DFT results

With RPBE, we obtain for Nb3Br8 (space group R-3m) (remark: it relaxed far from the starting structure) an atomic volume of 34.0 Å3/atom. Experiment gives it a volume of 25.64 Å³/atom (diffraction). Calculations on Be2C (space group Fm-3m) with DFT-PBE yield an atomic volume of 6.8 Å3/atom. Experiment gives Be2C (Fm-3m) a volume of 6.77 Å³/atom (diffraction). With rVV10, we obtain for hexagonal Zr$_{5}$Sn$_{3}$ (space group P6$_{3}$/mcm) an atomic volume of 23.2 Å3/atom. With vdW-DF-cx, we obtain for magnetite (Fe$_{3}$O$_{4}$) an atomic volume of 10.2 Å3/atom. Experiment gives it a volume of 10.56 Å³/atom (diffraction). Calculations on wurtzite-stannite Cu$_{2}$CdGeS$_{4}$ with DFT-r2SCAN yield an atomic volume of 19.8 Å3/atom. Experiment gives it a volume of 19.85 Å³/atom (diffraction). Calculations on L12 NbRh$_{3}$ with r2SCAN+D3 yield an atomic volume of 14.3 Å3/atom. In the lab, it shows a volume of 14.43 Å³/atom (diffraction). Calculations on Si with vdW-DF-cx yield an atomic volume of 20.2 Å3/atom. Experiment gives it a volume of 20.02 Å³/atom (298 K, diffraction). Calculations on trigonal EuMg$_{2}$Sb$_{2}$ (space group P-3m1) with PBE+D3 yield an atomic volume of 28.2 Å3/atom. In the lab, EuMg2Sb2 (P-3m1) shows a volume of 29.49 Å³/atom (diffraction). With revPBE+D3, we obtain for Nb2C (space group Pnma) an atomic volume of 13.5 Å3/atom. Calculations on orthorhombic GdFeO3 with r2SCAN+U yield an atomic volume of 11.5 Å3/atom. In the lab, it shows a volume of 11.50 Å³/atom (diffraction). Calculations on trirutile-type NiTa$_{2}$O$_{6}$ with vdW-DF3-opt2 yield an atomic volume of 11.3 Å3/atom. Experiment gives it a volume of 11.33 Å³/atom (diffraction). With AM05, we obtain for tetragonal NdAlGe (space group I4$_{1}$md) an atomic volume of 21.6 Å3/atom. With DFT-PBEsol, we obtain for rhombohedral AgBiP$_{2}$Se$_{6}$ (space group R-3) an atomic volume of 25.1 Å3/atom. Measurements on it find a volume of 25.30 Å³/atom (293 K, diffraction). Calculations on monoclinic BiCdO$_{2}$Cl (space group P2$_{1}$/m) with SCAN yield an atomic volume of 18.9 Å3/atom. In experiments on it, the volume is 18.65 Å³/atom (293 K, diffraction). With PET-OMat (a learned potential that was trained on PBE), at its own relaxed structure and not DFT's, we obtain for Cr3Si-type Mo$_{3}$Al an atomic volume of 15.2 Å3/atom. Calculations on orthorhombic CsTmCdTe$_{3}$ (space group Cmcm) with vdW-DF3-opt2 yield an atomic volume of 35.9 Å3/atom. Experiment gives it a volume of 36.54 Å³/atom (293 K, diffraction). Calculations on pyrochlore Nd$_{2}$Zr$_{2}$O$_{7}$ with SCAN yield an atomic volume of 13.9 Å3/atom. Measurements on Nd2Zr2O7 (Fd-3m) find a volume of 13.86 Å³/atom (diffraction). Calculations on calcite-type FeBO$_{3}$ (space group R-3c) with vdW-DF-cx yield an atomic volume of 8.9 Å3/atom. Experimentally, it has a volume of 8.95 Å³/atom (diffraction). Calculations on β-SeCl$_{4}$ with r2SCAN+D3 yield an atomic volume of 26.8 Å3/atom. As measured, it has a volume of 27.18 Å³/atom (diffraction). Calculations on Cr3Si (space group Pm-3n) with DFT-PBE yield an atomic volume of 11.5 Å3/atom. Experiment gives it a volume of 11.81 Å³/atom (diffraction). With DFT-PBE, we obtain for LaOBr (space group P4/nmm) (remark: it relaxed far from the starting structure) an atomic volume of 24.7 Å3/atom. Experiment gives LaOBr (P4/nmm) a volume of 21.07 Å³/atom (diffraction). With BLYP, we obtain for AlB2-type HoB$_{2}$ an atomic volume of 12.3 Å3/atom. When it is measured, the volume is 11.85 Å³/atom (diffraction). With PBE0, we obtain for orthorhombic Bi$_{2}$Ga$_{4}$O$_{9}$ (space group Pbam) an atomic volume of 13.1 Å3/atom. Experiment gives it a volume of 11.52 Å³/atom (293 K, diffraction). With HSE06+D3, we obtain for RuB2-type OsB$_{2}$ an atomic volume of 8.8 Å3/atom. In the lab, it shows a volume of 9.14 Å³/atom (diffraction).